First-principles data

[r2SCAN+SOC] tetragonal Ga8Pb (No. 139) (remark: doubtful): DOS near E_F (about ±0.2 eV) = 0.395 states/eV per atom
[PET-OMat-S (machine-learned potential)] tetragonal Y2Pd2O5 (No. 84): C44 = 16.75 GPa, Poisson's ratio from the Hill-averaged bulk and shear moduli = 0.378, polycrystalline longitudinal sound velocity = 5.196 km/s, polycrystalline transverse sound velocity = 2.305 km/s, Debye temperature Θ_D from the average sound velocity = 331.6 K
[HSE06] tetragonal Sr4Ir4Ga2PbGe (No. 107): theoretical electronic band gap = 0.00 eV
[r²SCAN] orthorhombic K2MnSe2 (No. 72) (remark: not the ground state): cell length a = 7.087 Å, unit cell dimension b = 13.24 Å, c-axis lattice parameter = 6.524 Å, theoretical density = 3.159 g cm⁻³, average nearest-neighbor distance ⟨d_NN⟩ = 2.858 Å [measured: a = 7.166, b = 13.193, c = 6.44 Å (diffraction, on the paper's own axes)]
[SevenNet-0 (machine-learned potential)] orthorhombic Mn13Fe3 (No. 38), (100)-plane biaxial strain: -2.4%: energy relative to the unstrained structure = 5.701 meV atom⁻¹, average of the two in-plane principal stresses (tension taken as positive) = -3.734 GPa
[HSE06] rhombohedral KNaLiAg3P2 (No. 160), constrained to the KNaLiAu3P2 lattice: theoretical electronic band gap = 1.06 eV
[SevenNet-l3i5 (machine-learned potential)] tetragonal La2Y2In2O (No. 139): shear modulus (VRH average) = 17.55 GPa, Young's modulus E in the Hill approximation = 48.21 GPa, C11 = 91.35 GPa, C12 = 53.71 GPa, C13 = 48.39 GPa, C33 = 89.85 GPa
[HISS] CoSe2 (C2/m), at 3 GPa: DOS near E_F (about ±0.2 eV) = 0.141 states/eV per atom
[r2SCAN+D3(BJ)] trigonal Hf2Sn3S2Se8 (No. 156), (0001)-plane biaxial strain: +4.5%: energy relative to the unstrained structure = 41.08 meV atom⁻¹, average of the two in-plane principal stresses (tension taken as positive) = 5.447 GPa
[GFN1-xTB (tight binding)] skippenite (Bi2Se2Te) (No. 166), uniaxial [0001] strain of +3.6%: energy relative to the unstrained structure = 2.729 meV atom⁻¹, uniaxial stress (+ tensile, − compressive) = 0.839 GPa
[HSE06] triclinic ordered AgInS1.5Te0.25Se0.25 (No. 1), constrained to the Ag4Tl4S6TeSe lattice: theoretical electronic band gap = 1.23 eV
[HSE06] monoclinic RbKCuP (No. 11): electron band mass = 0.43 m_e
[r²SCAN] monoclinic ordered KIn0.5Ga0.5Te2 (No. 5): harmonic average of the effective mass of holes over crystal directions = 0.587 m_e
[r2SCAN+D3(BJ)] triclinic SnAu2H8 (No. 2), uniaxial [100] strain of +1.6%: energy relative to the unstrained structure = 0.139 meV atom⁻¹, uniaxial stress (+ tensile, − compressive) = 0.467 GPa
[PBEsol] hexagonal Ba2NiCuAs2 (No. 187): DOS near E_F (about ±0.2 eV) = 0.529 states/eV per atom
[r²SCAN] Ba3Au2Hg2Sb4 (P-3m1): V/N = 31.9 A^3/atom
[PBEsol] monoclinic Ag2CdSiS2Se2 (No. 5), uniaxial [010] strain of -0.8%: electron band mass = 0.12 m_e
[PBEsol] tetragonal ordered Hf0.5Zr0.25Ti0.25O2 (No. 111), (001)-plane biaxial strain: +1% (remark: doubtful): harmonic average of the effective mass of holes over crystal directions = 2.595 m_e
[HSEsol] tetragonal SrCuTeF (No. 129): theoretical electronic band gap = 2.42 eV
[GFN1-xTB (tight binding)] monoclinic Pb5HgSe6 (No. 12), (001)-plane biaxial strain: -0.75%: V/N = 25.4 A^3/atom
[r2SCAN+rVV10] trigonal LaNiO6I (No. 149): V/N = 13.3 A^3/atom
[r²SCAN] rhombohedral MgTi3Ru4 (No. 166): DOS near E_F (about ±0.2 eV) = 0.641 states/eV per atom
[PBEsol+DMFT] tetragonal FePt9Cu2 (No. 123): theoretical electronic band gap = 0.00 eV
[RPA@r2SCAN] In3Se (Imm2): ΔH_f = -0.19 eV/atom